{"compound": "Al2AsSb", "space_group": "P3m1", "method": "DFT-HSE06", "electron effective mass [electron masses]": 0.13}
{"compound": "orthorhombic CsBrF2", "space_group": "#58", "system": "+0.5% biaxial strain in the (010) plane", "method": "DFT-PBEsol", "static dielectric constant": 6.0}
{"compound": "LiSb3O4Cl2", "space_group": "Amm2", "system": "+2% biaxial strain in the (100) plane", "method": "MACE-MPA-0 (machine-learned potential)", "energy relative to the unstrained cell [meV/atom]": 4.222, "mean in-plane stress, positive in tension [GPa]": 1.926}
{"compound": "Mg2Hg4SeS5", "space_group": "Cm", "method": "DFT-HSE06", "highest zone-centre vibration of the computed cell [cm⁻¹]": 341.6, "energy of mixing from MgHg2S3 and MgHg2Se3 in the Cmc21 structure [meV/atom]": 7.787}
{"compound": "orthorhombic TaGe", "space_group": "#62", "method": "SevenNet-l3i5 (machine-learned potential)", "volume [Å³ per atom]": 16.7}
{"compound": "orthorhombic MgZr2O5", "space_group": "#63", "method": "DFT-r2SCAN", "lowest optical phonon at the zone centre (negative if imaginary) [cm⁻¹]": 83.06, "mean lattice thermal conductivity at 300 K [W/(m K)]": 9.454, "mean lattice thermal conductivity at 300 K with a single isotope of each element [W/(m K)]": 9.520}
{"compound": "orthorhombic TlPSSe2", "space_group": "#71", "system": "on the lattice of CsPSSe2", "method": "DFT-PBEsol", "remark": "without LO-TO splitting", "highest zone-center phonon [cm⁻¹]": 501}
{"compound": "Na3Li2I5", "space_group": "Imm2", "method": "PBEsol+D3(BJ)", "formation energy [eV per atom]": -1.58}
{"compound": "cubic Rb2LiGaF6", "space_group": "#225", "experimental value": "Rb2LiGaF6 (R-3m): volume = 14.17 Å³/atom (diffraction)", "method": "DFT-r2SCAN", "volume [Å³ per atom]": 13.6}
{"compound": "InGaN2", "space_group": "Cm", "method": "DFT-r2SCAN", "lowest optical phonon at the zone centre (negative if imaginary) [cm⁻¹]": 92.07}
{"compound": "PbSi5C6", "space_group": "C222", "method": "DFT-r2SCAN", "volume [Å³ per atom]": 11.4}
{"compound": "rhombohedral MnRu4Ga3", "space_group": "#166", "method": "SCAN+rVV10", "remark": "not the ground state", "density of states within about 0.2 eV of the Fermi level [states/eV per atom]": 0.670, "spin polarisation near the Fermi level [%]": 41.41, "largest spin moment on one atom [μB]": 3.125}
{"compound": "rhombohedral In3Al5P6As2", "space_group": "#160", "system": "on the lattice of In3Al5P6Sb2", "method": "r2SCAN-L", "calculated smallest direct gap [eV]": 0.952}
{"compound": "Rb2CdZnF6", "space_group": "Fm-3m", "method": "DFT-PBEsol", "remark": "doubtful", "hole mass (harmonic mean over directions) [m_e]": 1.036}
{"compound": "orthorhombic SnSTe", "space_group": "#24", "system": "-1% uniaxial strain along [100]", "method": "DFT-HSE06", "longest distance from Te to its first shell of neighbours [Å]": 2.742, "mean transverse strain [%]": 0.197}
{"compound": "tetragonal Ag2ZnIn", "space_group": "#119", "method": "DFT-r2SCAN", "phonon-limited resistivity at 300 K [μΩ cm]": 10.8}
{"compound": "CSi3", "space_group": "P-6m2", "system": "+2.25% biaxial strain in the (0001) plane", "method": "DFT-HSE06", "density of states within about 0.2 eV of the Fermi level [states/eV per atom]": 0.080, "energy relative to the unstrained cell [meV/atom]": 12.11, "mean in-plane stress, positive in tension [GPa]": 5.634}
{"compound": "BaAl2O4", "space_group": "P6322", "system": "+1.5% uniaxial strain along [1-100], other dimensions held", "method": "DFT-HSE06", "remark": "without LO-TO splitting", "highest zone-center phonon [cm⁻¹]": 971}
{"compound": "monoclinic Ca2Ge4AsP3", "space_group": "#6", "system": "+6.75% shear strain between [010] and [001]", "method": "r2SCAN+rVV10", "remark": "without LO-TO splitting", "highest zone-center phonon [cm⁻¹]": 324}
{"compound": "orthorhombic SrAl", "space_group": "#63", "method": "DFT-r2SCAN", "volume [Å³ per atom]": 33.9}
{"compound": "orthorhombic Fe3Zn", "space_group": "#65", "method": "DFT-PBEsol", "remark": "doubtful", "magnetic moment [μB per atom]": 0.66}
{"compound": "tetragonal Ta2AgGa5", "space_group": "#123", "method": "DFT-r2SCAN", "density [g/cm³]": 10.48, "mean distance to the nearest neighbour [Å]": 2.729, "lattice constant a [Å]": 3.859, "lattice constant c [Å]": 8.708, "mean distance from the Ga site to its 12 nearest neighbours [Å]": 2.856}
{"compound": "In3GaP3As", "space_group": "Cm", "system": "-2.4% biaxial strain in the (001) plane", "method": "DFT (LDA)", "volume [Å³ per atom]": 23.5}
{"compound": "ZrAuGe2", "space_group": "P4/mmm", "method": "DFT (LDA)", "lowest optical phonon at the zone centre (negative if imaginary) [cm⁻¹]": 80.56}
{"compound": "K4AuBr2Cl", "space_group": "P2/m", "method": "DFT (LDA)", "electron effective mass [electron masses]": 0.65}
{"compound": "tetragonal Cu2IrZn", "space_group": "#123", "method": "r2SCAN+SOC", "density of states within about 0.2 eV of the Fermi level [states/eV per atom]": 0.468, "mean Fermi velocity [10⁵ m/s]": 5.010}
{"compound": "KNaSnPbBr6", "space_group": "R3", "method": "TASK", "electron effective mass [electron masses]": 0.82}
{"compound": "monoclinic Sr2ZrPbO6", "space_group": "#6", "method": "r2SCAN+rVV10", "formation energy [eV per atom]": -2.65}
{"compound": "tetragonal CoNi2Ga3", "space_group": "#123", "system": "at 4 GPa", "method": "SevenNet-0 (machine-learned potential)", "volume [Å³ per atom]": 11.9}
{"compound": "MgCdSTe", "space_group": "P3m1", "system": "-0.5% uniaxial strain along [0001]", "method": "DFT-r2SCAN", "remark": "without LO-TO splitting", "highest zone-center phonon [cm⁻¹]": 347}
{"compound": "orthorhombic ZrTi3N2", "space_group": "#38", "method": "TM", "calculated band gap [eV]": 0.00}
{"compound": "Pt6AuAs", "space_group": "Fm-3m", "system": "on the lattice of Pt6AuSb", "method": "DFT-HSE06", "calculated band gap [eV]": 0.00}